Crystal & Symmetry & System & Functional & Remark & E$_{vac}$ − E$_{CBM}$ [eV] & measured \\
\hline
ordered Hf$_{0.5}$Zr$_{0.5}$Se$_{2}$ & P2$_{1}$/m, #11 & 2D form, 1L & HSE06@PBE & - & 4.66 & - \\
rock-salt SnSe & Fm-3m & (001) surface, 11.9 Å film & HSE & - & 3.56 & SnSe (orthorhombic (GeS-type, Pnma)): electron affinity = 4.03 eV ((100) face, photoemission plus optical absorption) \\
LaSbTe & P4/nmm & (100) surface, 8.8 Å film & GGA-PBE & - & 4.24 & - \\
GeC & - & sheet & PBE+SOC & - & 2.68 & - \\
ordered In$_{0.75}$Ga$_{0.25}$Te$_{0.5}$Se$_{0.5}$ & Cm, #8 & 2D form, 1L & HSE & doubtful & 4.03 & - \\
(110) chalcopyrite silver indium diselenide surface & - & slab thickness = 6.6 Å & DFT-LDA & - & 4.55 & - \\
2H-CuInO2 & P63/mmc & (11-20) surface, 5.0 Å film & GGA-PBE & - & 4.39 & - \\
(010) ordered Cd$_{0.5}$Zn$_{0.5}$O surface & Pmc2$_{1}$, #26 & slab thickness = 6.1 Å & GGA-PBE & - & 4.89 & - \\